DFT results

| crystal | space group | system | lab value | method | remark | result |
|---|---|---|---|---|---|---|
| Al5As3O3 | Pmm2 | - | - | HSE06 | - | calculated bandgap 0.6 eV |
| SrCuO6I | P312 | +1.5% [1-100] uniaxial strain | - | PBEsol | - | largest on-site spin moment 0.911 μ_B |
| CoAsO4 | C2/m | - | - | HSE06+D3(BJ) | - | bulk elastic modulus 93 GPa |
| cubic rhenium trioxide | - | at 12 gigapascals | ReO3 (Pm-3m) at ambient pressure: volume 13.02 Å³/atom (diffraction) | HSE06 | - | V/N 12 Å³ per atom |
| Ba2SrAs2 | P-3m1 | ε_biax = +0.75% in the (0001) plane | - | PBEsol | without LO-TO splitting | maximum zone-center phonon frequency (no LO-TO splitting) 140 cm^-1 |
| In2Al3AsBi4 | R3m | - | - | MACE-MPA-0 (machine-learned potential) | without LO-TO splitting | maximum zone-center phonon frequency (no LO-TO splitting) 249 cm^-1 |
| Sc3CoNi2 | P4/mmm | - | - | PBEsol+DMFT | - | maximum long-time d-shell magnetic moment in the paramagnetic phase 0.293 μ_B; max. d-shell μ_inst 1.451 μ_B; QP mass enhancement 1.274 |
| K3Ag2AuCl6 | C2/m | - | - | PBEsol | - | calculated bandgap 3.5 eV |
| SrMgAg2AlIn | C2/m | - | - | HSE06 | - | density of states within about 0.4 eV of the Fermi energy 0.350 states/eV per atom; ΔH_mix relative to SrMgAg2In2 (P-3m1) and SrMgAg2Al2 (P-3m1) 0.703 meV/atom |
| Mg3Zr2 | R-3m | ε_biax = +3% in the (0001) plane | - | r2SCAN | - | V/N 25 Å³ per atom |
| Ga3Al2N2As3 | I-4m2 | on the lattice of Ga3Al2N2P3 | - | r2SCAN | - | mean NN distance 2.126 angstrom; average distance from the As site to its 4 nearest neighbors 2.328 angstrom |
| Ti2NbSi2 | P4/mbm | +3% [110] uniaxial strain | - | r2SCAN | - | V/N 16 Å³ per atom |
| Mo2WMn6Pt3 | C2/m | - | - | PBEsol | - | net magnetic moment μ 0.5 μB per atom |
| Pt3Sn2S2 | R-3m | - | - | r2SCAN | - | density 10.30 g cm⁻³; mean NN distance 2.462 angstrom; cell parameter a 6.172 angstrom; cell length c 13.01 angstrom; average distance from the Pt site to its 2 nearest neighbors 2.314 angstrom |
| La2Cu | P-3m1 | - | - | PBEsol | - | V/N 28 Å³ per atom |
| BaSrMgMoO6 | F-43m | at 15 gigapascals | - | TASK | - | calculated minimum direct energy gap 3.024 eV |
| ordered InSe0.5S0.5 | P2/m | - | - | GW (G0W0@r²SCAN) | - | calculated minimum direct energy gap 2.492 eV |
| Na2Li2SrP2 | R-3m | - | - | vdW-DF-cx | - | calculated bandgap 1.1 eV |
| Ni3Si (trinickel silicide) | Pm-3m | +2% strain along [110], no Poisson relaxation | - | r2SCAN | - | mean NN distance 2.450 angstrom; minimum first-shell distance around Ni 2.450 angstrom; d_max from Ni to its first coordination shell 2.499 angstrom |
| Y2NiP | Amm2 | - | - | r2SCAN | - | electron-phonon coupling strength λ 0.413; conduction-electron mean free path at 300 K 3.904 nm |
| SrGeSb2O8 | C2/m | - | - | AM05 | - | calculated minimum direct energy gap 1.951 eV |
| KNaCaSn | F-43m | - | - | HSE06 | - | calculated minimum direct energy gap 1.500 eV |
| Zr3Cd | Pm-3m | - | - | HSE06 | - | calculated bandgap 0.0 eV |
| ordered In0.25Ga0.5Al0.25P | P-42m | - | - | PBEsol+D3(BJ) | - | calculated bandgap 1.4 eV |